When the (10-10) surface of SrNiCu2 (space group R-3m) (4.7 Å film) is calculated with hybrid DFT (HSE06), the density of states within about 0.2 eV of the Fermi level is 0.314 states/eV per atom.
We ran Stillinger-Weber (force field) on orthorhombic ordered Cd0.4Hg0.6Te (space group Imm2, orthorhombic) and found that its bulk modulus is 42 GPa.
We ran PBEsol+D3(BJ) on an In atom occupying an Al lattice site (In_Al) in orthorhombic ordered Ga0.75Al0.25P (space group C2221, orthorhombic) (substitution level 1/8) (remark: doubtful: it includes the strain energy of another functional's geometry) and found that its substitution energy is 0.8 eV.
When Na2MnH6 (space group Fm-3m) is calculated with DFT-PBEsol, the hole mass (harmonic mean over directions) is 0.980 m_e, the shear modulus (Hill average) is 14.25 GPa, the Young's modulus (Hill average) is 35.18 GPa, the elastic constant C11 is 40.01 GPa, the elastic constant C12 is 13.14 GPa and the elastic constant C44 is 14.81 GPa.
When triclinic As2CdO7Zn (space group P1, triclinic) is calculated with r²SCAN0 (remark: doubtful: it includes the strain energy of another functional's geometry), the energy of mixing from Zn2As2O7 and Cd2As2O7 in the P-1 structure is -1.286 meV/atom.
When the (10-10) facet of NiAs-type CoS (8.6-Å-thick slab) is calculated with DFT-PBEsol, the work function is 5.3 eV. Experiment gives CoS (P63/mmc) a work function of 4.21 eV (powder, UPS).
We ran MACE-MPA-0 (machine-learned potential) on hexagonal InOSr3 (space group P63/mmc, hexagonal) and found that its bulk modulus is 33 GPa.
When the (110) facet of tetragonal Al2Co5Ti3 (space group P4/mmm, tetragonal) (8.2-Å-thick slab) is calculated with DFT-PBEsol, the work function is 4.4 eV.
We ran OFR2 on a neutral Pt vacancy (V_Pt) in orthorhombic Co2PtY5 (space group Fmmm, orthorhombic) (32-atom cell, μi = μi(pure element)) (remark: doubtful: it includes the strain energy of another functional's geometry) and found that its defect formation energy is 3.8 eV.
When a P atom occupying an As lattice site (P_As) (site 2 of 2) in hexagonal As3Cs2Mo3 (space group P-6m2, hexagonal) (substitution level 1/12) is calculated with DFT-PBEsol, the density of states within about 0.4 eV of the Fermi level is 0.554 states/eV per atom.
We ran DFT (r2SCAN) on a neutral Ag vacancy (V_Ag) in orthorhombic AgS4ScSn (space group Imma, orthorhombic) (28-atom cell, μi = μi(pure element)) and found that its defect formation energy is 1.5 eV.
When the (10-10) facet of trigonal Al2CuRu3 (space group P-3m1, trigonal) (14.5-Å-thick slab) is calculated with DFT (r2SCAN), the mean distance to the nearest neighbour is 2.499 Å, the distance between the film's outermost nuclei is 13.10 Å and the shortest distance between two atoms is 2.430 Å.
When hexagonal Ag2AsBa2Sb (space group P-6m2, hexagonal) is calculated with hybrid DFT (HSE06), the calculated smallest direct gap is 0.401 eV and the hole mass (harmonic mean over directions) is 0.099 m_e.
We ran DFT (r2SCAN) on the (10-10) facet of hexagonal Al3PtTa2 (space group P63/mmc, hexagonal) (4.5-Å-thick slab) and found that its surface energy is 2.3 J/m2.
When rhombohedral Bi2Mg3 (space group R-3c, rhombohedral) is calculated with PET-MAD-S 1.6 (machine-learned potential), the bulk modulus is 32 GPa. Experiment gives Bi2Mg3 (trigonal CaAl2Si2-type, P-3m1) a bulk modulus of 37 GPa (300 K, equation of state fit to powder XRD).
When a two-dimensional (2D) nanosheet of Br6Ga2Ra is calculated with DFT (r2SCAN), the electron affinity is 3.2 eV.
We ran DFT (r2SCAN) on a (100) film of Y5P4S (about 9 Å thick ({310} on the underlying cubic axes)) and found that its density of states within about 0.2 eV of the Fermi level is 0.226 states/eV per atom.
When the (010) facet of triclinic BH3Na (space group P-1, triclinic) (12.7-Å-thick slab) is calculated with HISS, the calculated smallest direct gap is 5.790 eV.
We ran DFT (r2SCAN) on neutral antisite Pd on the Hf sublattice (Pd_Hf) in cubic HfPd3 (space group Pm-3m, cubic) (supercell size: 32 atoms) and found that its mean outward shift of the defect site's first shell of neighbours is 0.014 Å and its largest shift of a host atom is 0.014 Å.
We ran DFT-PBEsol on tetragonal Ga3Ni2Ru (space group P4/mmm, tetragonal) and found that its density of states within about 0.4 eV of the Fermi level is 0.442 states/eV per atom.
We ran MACE-MPA-0 (machine-learned potential) on cubic MnTiVW (space group F-43m, cubic) and found that its bulk modulus is 205 GPa.
We ran r²SCAN+SOC on the (100) facet of tetragonal Ge3RhSr (space group I4mm, tetragonal) (4.4-Å-thick slab) and found that its calculated band gap is 0.0 eV.
When the (11-20) surface of Ba2NH (space group P-3m1) (9.6 Å film) is calculated with DFT (LDA), the ionization energy is 2.2 eV.
When neutral antisite Sc on the In sublattice (Sc_In) in rhombohedral InPt4Sc3 (space group R-3m, rhombohedral) (32-atom cell, μi = μi(pure element)) is calculated with PET-MAD-S 1.6 (machine-learned potential), the defect formation energy is -1.1 eV.
When AlB2Mn2 MAB phase (space group Cmmm, orthorhombic) is calculated with DFT-PBEsol, the net moment is 0.1 μB/atom.
We ran hybrid DFT (HSE06) on trigonal BGa2P3 (space group P3m1, trigonal) and found that its calculated smallest direct gap is 1.645 eV and its hole mass (harmonic mean over directions) is 0.252 m_e.
We ran DFT (LDA) on GaAlNP (space group Pmn21) (remark: doubtful: it includes the strain energy of another functional's geometry) and found that its energy of formation is -0.6 eV/atom.
We ran DFT-PBEsol on theta-NTa and found that its density of states within about 0.4 eV of the Fermi level is 0.064 states/eV per atom, its shear modulus (Hill average) is 257.3 GPa, its Young's modulus (Hill average) is 624.6 GPa, its elastic constant C11 is 675.3 GPa, its elastic constant C12 is 216.8 GPa and its elastic constant C13 is 159.8 GPa. Measurements on NTa (hexagonal) find a Young's modulus of 590 GPa.
We ran r²SCAN+rVV10 on the (110) surface of V4W3Cr (space group P4/mmm) (6.4 Å film) and found that its work function is 5.0 eV.
We ran AM05 on K substituting for Ba in Ba2Mg17 (space group R-3m) (1 in 4) (remark: doubtful: it includes the strain energy of another functional's geometry) and found that its substitution energy is 1.4 eV.
We ran PET-OMat-S (machine-learned potential) on monoclinic Ge2NiPd3Si2Ti2 (space group C2, monoclinic) and found that its energy of formation is -0.5 eV/atom.
We ran SCAN+rVV10 on a neutral C vacancy (V_C) (site 3 of 4) in trigonal C4Hf5N2Zr (space group P3m1, trigonal) (supercell size: 48 atoms) and found that its density of states within about 0.4 eV of the Fermi level is 0.200 states/eV per atom.